Computed values

hexagonal BaCdOPo (P63mc), +0.75% biaxial strain in the (10-10) plane by TASK => calculated E_g^dir 2.033 eV
cubic CaPdF6 (Fm-3m), +3% biaxial strain in the (111) plane, other dimensions held by HSE06 => calculated E_g^dir 4.210 eV
monoclinic Ca6SeSTe4 (C2/m) by optB86b-vdW => calculated E_g^dir 1.664 eV
cubic perovskite cesium cadmium chloride by MN12-SX => calculated E_g^dir 4.053 eV; vs experiment: CsCdCl3 (P63/mmc): optical gap 4.75 eV (optical absorption)
LiIO3 (P63) by HISS => calculated E_g^dir 6.035 eV
orthorhombic zirconium molybdate (ZrMo2O8) (Pmn21) by r2SCAN => calculated E_g^dir 3.773 eV
Sr2ZnO3 (Pnma) by GW (G0W0 from r²SCAN) => calculated E_g^dir 4.468 eV
perovskite potassium zinc fluoride, +1.5% biaxial strain in the (001) plane by mBJ => calculated E_g^dir 8.918 eV
orthorhombic barium trisulfide (BaS3) (Aea2) by DD-RSH-CAM => calculated E_g^dir 2.807 eV; vs experiment: BaS3 (P-421m): optical gap 2.6 eV (give or take 0.1, at room temperature, from a Tauc plot of transmittance, on a polycrystalline film)
GaAl4Sb5 (I-4m2) by HSE06 => calculated E_g^dir 1.485 eV; vs experiment: Al0.8Ga0.2Sb (alloy, F-43m): band gap 1.49 eV (300 K, cast ingot, p-type 8.6e17 to 2.8e18 cm-3, optical)
tetragonal MgCdZn2S4 (P-42m) by HSE06 => calculated E_g^dir 3.198 eV
thortveitite-type indium germanate, +1.5% biaxial strain in the (001) plane by HSE06 => calculated E_g^dir 3.749 eV; vs experiment: unstrained In2Ge2O7 (C2/m): band gap 4.43 eV